{"compound": "Cd2SSe", "space_group": "R-3m", "method": "GGA-PBE", "a [Å]": 3.973, "cell parameter along the c axis [Å]": 19.51, "ρ_calc [g/cc]": 6.275, "average nearest-neighbor distance ⟨dNN⟩ [Å]": 2.794}
{"compound": "calcium cadmium arsenide (CaCd2As2)", "space_group": "P-3m1", "system": "-1% isotropic strain within the (0001) plane", "method": "HSE06@PBE", "calculated energy gap [eV]": 0.84}
{"compound": "TiMoS3Se", "space_group": "P3m1", "system": "uniaxial strain ∥ [11-20]: -1.5%, transverse dimensions constant", "method": "r2SCAN+rVV10", "remark": "doubtful: the average over energy may be far from the value at the Fermi level itself, and can even change the other way", "electronic DOS in a window of about ±0.2 eV centered on the Fermi energy [states/eV per atom]": 0.122}
{"compound": "IrCoAl4 intermetallic", "space_group": "Cmmm", "system": "uniaxial strain ∥ [100]: +1.5%, transverse dimensions constant", "method": "GGA-PBEsol", "electronic DOS in a window of about ±0.2 eV centered on the Fermi energy [states/eV per atom]": 0.424, "E(ε) − E(0) [meV per atom]": 3.648, "σ (uniaxial, tension positive) [GPa]": 5.128}
{"compound": "barium silver antimonide (Ba2AgSb)", "space_group": "Fm-3m", "system": "(001) biaxial strain, ε∥ = +3%, ε⊥ = 0", "method": "GGA-PBEsol", "remark": "without LO-TO splitting", "highest phonon wavenumber at q = 0 (without LO–TO splitting) [cm⁻¹]": 84}
{"compound": "barium tin lead oxide (BaSnPb2O6)", "space_group": "P4/mmm", "system": "at the lattice parameters of BaSnZr2O6", "method": "GGA-PBEsol", "average nearest-neighbor distance ⟨dNN⟩ [Å]": 2.246, "⟨d⟩ from the Pb site to its 6 NNs [Å]": 2.081}
{"compound": "CoPtCu6 intermetallic", "space_group": "P-6m2", "method": "PET-OMat-S (machine-learned potential)", "formation energy from the elements [eV atom⁻¹]": 0.04}
{"compound": "Ca3SSe2", "space_group": "P-6m2", "system": "ordered P-6m2 structure with 19% unlike-atom pairs", "method": "GGA-PBE", "ρ_calc [g/cc]": 3.345, "average nearest-neighbor distance ⟨dNN⟩ [Å]": 2.932, "a [Å]": 4.102, "cell parameter along the c axis [Å]": 21.13}
{"compound": "H2NiO2", "space_group": "P-3m1", "system": "at a pressure of 1 GPa", "experiment": "H2NiO2 (P-3m1) at ambient pressure: volume 7.80 Å³/atom (293 K, diffraction)", "method": "rev-vdW-DF2", "V/N [Å³ per atom]": 7.5}
{"compound": "TiO2", "space_group": "P3221", "system": "+1.6% uniaxial strain along [1-100]", "method": "GFN1-xTB (tight binding)", "E(ε) − E(0) [meV per atom]": 0.636, "σ (uniaxial, tension positive) [GPa]": 0.764}
{"compound": "half-Heusler ZrCoBi", "method": "CHGNet 0.3.0 (machine-learned potential)", "V/N [Å³ per atom]": 20.4}
{"compound": "ordered Ta0.5Nb0.5N", "space_group": "Amm2", "method": "rSCAN", "electronic DOS in a window of about ±0.4 eV centered on the Fermi energy [states/eV per atom]": 0.071}
{"compound": "cobalt nickel silicide (CoNiSi4)", "space_group": "C2/m", "system": "-3% isotropic strain within the (010) plane", "method": "DFT-LDA", "electronic DOS in a window of about ±0.4 eV centered on the Fermi energy [states/eV per atom]": 0.177, "E(ε) − E(0) [meV per atom]": 26.91, "mean in-plane stress (negative in compression) [GPa]": -12.44}
{"compound": "CdZnS2", "space_group": "P-4m2", "system": "on the lattice of CdZnSe2", "method": "r²SCAN", "electron effective mass [m₀]": 0.15}
{"compound": "iron platinum boride (Fe3PtB4)", "space_group": "Imm2", "system": "at the lattice parameters of Fe3NiB4", "method": "GGA-PBEsol", "calculated energy gap [eV]": 0.00}
{"compound": "nickel bismuth hafnium oxide (NiBi2HfO6)", "space_group": "R3", "method": "GGA-PBEsol", "formation energy from the elements [eV atom⁻¹]": -1.75}